Simulation summary

Q: What does LDA give for InAl2P2Bi in Cm (remark: doubtful: it includes the strain energy of another functional's geometry)?
A: The formation energy from the elements is -0.25 eV per atom.

Q: What does RPA@r²SCAN give for ruthenium rhodium phosphide (RuRhP) in F-43m?
A: The formation energy from the elements is -0.46 eV per atom.

Q: What does AM05 give for mercury cadmium tin telluride (HgCd2Sn2Te5) in Imm2 (remark: doubtful: it includes the strain energy of another functional's geometry)?
A: The formation energy from the elements is -0.22 eV per atom.

Task: estimate the r²SCAN result for gold zirconium chloride (Au2ZrCl6) in P-3m1.
Answer: formation energy from the elements -1.10 eV per atom

Task: estimate the r²SCAN result for the Hf-Fe-Ni compound Hf4FeNi in P4/mmm.
Answer: formation energy from the elements -0.12 eV per atom

Q: What does PBEsol+D3 give for strontium lanthanum oxide (Sr3La4O9) in R3?
A: The formation energy from the elements is -3.34 eV per atom.

Task: estimate the LAK result for cesium lithium magnesium oxide (CsLiMgO2) in C2/m (remark: doubtful: it includes the strain energy of another functional's geometry).
Answer: formation energy from the elements -2.13 eV per atom

Q: What does OFR2 give for the Ti-Cu compound Ti2Cu in P21/m (remark: doubtful: it includes the strain energy of another functional's geometry)?
A: The formation energy from the elements is -0.05 eV per atom.
Experimentally, Ti2Cu (I4/mmm) has a formation enthalpy of -24.6 kJ/mol (calorimetry).

Q: What does MS1 give for the W-Al compound WAl in Fd-3m?
A: The formation energy from the elements is -0.05 eV per atom.

Q: What does SCAN give for the La-Zn-Ag compound LaZn4Ag2 in I4/mmm (remark: doubtful: it includes the strain energy of another functional's geometry)?
A: The formation energy from the elements is -0.25 eV per atom.

Q: What does PBEsol give for strontium palladium platinum hydride (Sr2PdPtH8) in C2/m?
A: The formation energy from the elements is -0.50 eV per atom.

Q: What does SCAN give for strontium tin sulfide (SrSn2S3) in P-3m1 (remark: doubtful: it includes the strain energy of another functional's geometry)?
A: The formation energy from the elements is -1.05 eV per atom.

Task: estimate the PET-OMat-S (machine-learned potential) result for the Co-Ga-Al-Sn compound Co4GaAl2Sn in Pmmm.
Answer: formation energy from the elements -0.29 eV per atom

Q: What does LDA give for PtPd3Ge2Si2 in Amm2 (remark: doubtful: it includes the strain energy of another functional's geometry)?
A: The formation energy from the elements is -0.47 eV per atom.

Task: estimate the MACE-MPA-0 (machine-learned potential) result for BSi2As in I-42d.
Answer: formation energy from the elements 0.05 eV per atom

Task: estimate the mBEEF result for MoPt2Cu in Pmmm.
Answer: formation energy from the elements -0.28 eV per atom

Q: What does WC give for the Pd-Ga compound Pd2Ga3 in P-3m1?
A: The formation energy from the elements is -0.58 eV per atom.

Task: estimate the PBEsol result for PdCoIn2 in Fm-3m.
Answer: formation energy from the elements -0.16 eV per atom

Q: What does PBEsol give for TaWGeSi3 in P4mm?
A: The formation energy from the elements is -0.38 eV per atom.

Task: estimate the PBEsol result for calcium copper gallium germanide (CaCu2GaGe) in I4mm.
Answer: formation energy from the elements -0.37 eV per atom

Task: estimate the HSE06 result for calcium gold arsenide (CaAuAs) in P63mc (remark: doubtful: it includes the strain energy of another functional's geometry).
Answer: formation energy from the elements -0.94 eV per atom

Q: What does AM05 give for barium magnesium silicide (BaMgSi3) in I-4m2?
A: The formation energy from the elements is -0.20 eV per atom.

Task: estimate the PBEsol result for nickel silver telluride (NiAgTe) in F-43m.
Answer: formation energy from the elements -0.04 eV per atom

Q: What does PET-OMat-S (machine-learned potential) give for AgCuZnTiSe4 in I-4?
A: The formation energy from the elements is -0.58 eV per atom.

Q: What does r²SCAN+SOC give for Ti4CN3 in P-3m1?
A: The formation energy from the elements is -1.57 eV per atom.

Q: What does PET-OMAD-S (machine-learned potential) give for magnesium lanthanum silicide (Mg2LaSi2) in P4/mmm?
A: The formation energy from the elements is -0.47 eV per atom.

Q: What does SevenNet-l3i5 (machine-learned potential) give for YAlSi in I41md?
A: The formation energy from the elements is -0.63 eV per atom.

Q: What does optB88-vdW give for InB3P3As in P3m1 (remark: doubtful: it includes the strain energy of another functional's geometry)?
A: The formation energy from the elements is -0.04 eV per atom.

Task: estimate the r²SCAN+D3(BJ) result for LuAlBr4Cl2 in C2.
Answer: formation energy from the elements -1.97 eV per atom

Task: estimate the HSE06 result for the Sc-Pt-Cu compound ScPt6Cu in P4/mmm.
Answer: formation energy from the elements -0.68 eV per atom

Task: estimate the MS1 result for beryllium copper phosphide (BeCuP) in P63mc.
Answer: formation energy from the elements -0.13 eV per atom

Q: What does SevenNet-0 (machine-learned potential) give for Al2GeSe in I-42d?
A: The formation energy from the elements is -0.39 eV per atom.